Ga<sub>2</sub>SeS, 2D slab by PBEsol+SOC (remark: doubtful) -> ionization energy 6.03 eV
trigonal Cd<sub>2</sub>SSe in No. 156 by PBE+D3 (remark: without LO-TO splitting) -> highest optical phonon frequency at Γ 262 cm-1
cubic SrCaHf<sub>2</sub>O<sub>6</sub> in No. 225 by SevenNet-l3i5 (machine-learned potential) -> average volume per atom 14.0 A^3/atom
W2MoReSe8 in Pm by PBE+D3(BJ) -> average volume per atom 20.3 A^3/atom
kesterite-type Cu<sub>2</sub>ZnSnS<sub>4</sub>, [100]–[001] shear strain: +1.12% by DFT-LDA -> calculated band gap 0.19 eV
3C-SiC in No. 216, uniaxially strained by -1.2% along [001] by PET-OMat-S (machine-learned potential) -> average volume per atom 10.4 A^3/atom; vs experiment: unstrained SiC (F-43m): volume = 10.35 Å³/atom (diffraction)
NbVC2 in R3m, on the lattice of NbSiC2 by DFT (PBEsol) -> mean nearest-neighbour distance 1.961 Å, mean bond length between the V site and its 4 nearest neighbours 1.929 Å
tetragonal TaGe<sub>2</sub> in No. 139, uniaxially strained by +3% along [100] by DFT (PBEsol) -> unit-cell parameter c 8.413 Å, D<sub>calc</sub> 11.22 g/cm³, mean nearest-neighbour distance 2.756 Å, minimum first-shell distance around Ge 2.753 Å, longest Ge bond length in the first coordination shell 2.830 Å, average lateral strain -0.830 %; vs experiment: unstrained TaGe2 (CrSi2 type, P6222): density = 11.28 g/cm³ (pycnometric)
tetragonal PbTiO<sub>2</sub>S in No. 123 by r2SCAN meta-GGA -> lattice parameter a 3.947 Å, unit-cell parameter c 4.944 Å, D<sub>calc</sub> 6.880 g/cm³, mean nearest-neighbour distance 2.237 Å
hexagonal AuNi<sub>3</sub>In<sub>2</sub> in No. 187 by DFT (PBE) -> average volume per atom 17.2 A^3/atom
Lu4AlNbO10 in Cc by MACE-MPA-0 (machine-learned potential) -> Hill-averaged shear modulus G<sub>H</sub> 43.60 GPa, E<sub>Hill</sub> 112.4 GPa, Poisson's ratio (Voigt–Reuss–Hill average) 0.289, isotropic aggregate V<sub>P</sub> 4.538 km s⁻¹, aggregate shear-wave velocity V<sub>S</sub> 2.471 km s⁻¹, elastic Debye temperature θ<sub>D</sub> 338.6 K
hexagonal TiReSe<sub>4</sub> in No. 187 by DFT (PBE) (remark: doubtful: it includes the strain energy of another functional's geometry) -> formation enthalpy -0.55 eV atom⁻¹
MgCu3S4 in P4mm, at 16 GPa by DFT (PBE) -> lattice parameter a 6.127 Å, unit-cell parameter c 3.125 Å, D<sub>calc</sub> 4.858 g/cm³, mean nearest-neighbour distance 2.293 Å, minimum first-shell distance around S 2.245 Å, longest S bond length in the first coordination shell 2.264 Å
HfPbPBr, 2D slab by DFT-LDA -> near-Fermi-level density of states (DOS, window half-width ≈ 0.2 eV) 0.399 states/eV per atom
cubic Li<sub>2</sub>AuGa in No. 216, P = 10 GPa by PET-OMAD-S (machine-learned potential) -> lowest Γ-point phonon frequency excluding acoustic modes (imaginary reported as negative) 175.5 cm-1
P, 2D slab, uniaxial strain ε<sub>xx</sub> = +1.6%, x ∥ shortest lattice vector by RPBE -> calculated band gap 1.10 eV
hexagonal NbReS<sub>2</sub>Te<sub>2</sub> in No. 187 by PBE+D3(BJ) -> D<sub>calc</sub> 8.347 g/cm³, mean nearest-neighbour distance 2.587 Å, lattice parameter a 3.336 Å, unit-cell parameter c 12.36 Å, mean bond length between the Nb site and its 6 nearest neighbours 2.472 Å
tetragonal Rh<sub>2</sub>Cu in No. 140 by PET-OMat-S (machine-learned potential) -> average volume per atom 13.8 A^3/atom
PtZrSnSe<sub>6</sub>, 2D slab, at the lattice parameters of HfZrSnSe<sub>6</sub> by DFT (PBEsol) -> calculated minimum direct band gap 1.040 eV
GeO2 in I41/amd by DFT (PBEsol) -> average volume per atom 10.5 A^3/atom; vs experiment: GeO2 (P42/mnm): volume = 9.23 Å³/atom (diffraction)
cubic Ir<sub>3</sub>Pd in No. 221 by PET-OMat-S (machine-learned potential) -> average volume per atom 14.7 A^3/atom
α-GeTe in R3m, -0.8% biaxial strain in the (0001) plane by PET-MAD-S 1.6 (machine-learned potential) -> lowest Γ-point phonon frequency excluding acoustic modes (imaginary reported as negative) 116.9 cm-1
orthorhombic In<sub>2</sub>GaSb<sub>2</sub>As in No. 44 by revPBE+D3(BJ) -> calculated band gap 0.00 eV
Li3V4FeO12 in C2 by r2SCAN meta-GGA -> maximum atom-resolved spin moment 4.060 Bohr magnetons
rhombohedral Sc<sub>2</sub>InGaS<sub>6</sub> in No. 146 by DFT (PBEsol) -> formation enthalpy -1.21 eV atom⁻¹
monoclinic VCo<sub>2</sub>NiSi<sub>2</sub> in No. 11 by DFT (PBEsol) -> lattice parameter a 5.532 Å, cell length b 3.543 Å, unit-cell parameter c 6.872 Å, D<sub>calc</sub> 6.994 g/cm³, mean nearest-neighbour distance 2.288 Å, β (conventional cell) 90.20 deg
pyrite-type PtP<sub>2</sub> in No. 205, under biaxial strain of +1.5% in the (001) plane by DFT (PBEsol) -> low-frequency dielectric constant 22.9
WMoSe<sub>4</sub>, 2D slab, +1.5% in-plane uniaxial strain perpendicular to the shortest lattice vector by DFT (PBE) -> lattice parameter a 3.309 Å, cell length b 5.836 Å, mean nearest-neighbour distance 2.544 Å, thickness between the outermost atoms 3.335 Å, minimum first-shell distance around W 2.546 Å, longest W bond length in the first coordination shell 2.552 Å
trigonal ZrTe<sub>2</sub> in No. 164, under biaxial strain of +0.75% in the (0001) plane by optB88-vdW -> average volume per atom 32.0 A^3/atom
orthorhombic Li<sub>7</sub>Sn<sub>2</sub> in No. 65, uniaxially strained by +1.5% along [010] by r2SCAN+rVV10 -> near-Fermi-level density of states (DOS, window half-width ≈ 0.4 eV) 0.143 states/eV per atom, strain energy per atom 0.680 meV per atom, stress along the uniaxial loading direction (positive for tension) 0.873 GPa
In2GaBAs4 in I-4 by rev-vdW-DF2 -> average volume per atom 23.4 A^3/atom
In2AlPAs2 in Imm2 by DFT (PBE) -> formation enthalpy -0.32 eV atom⁻¹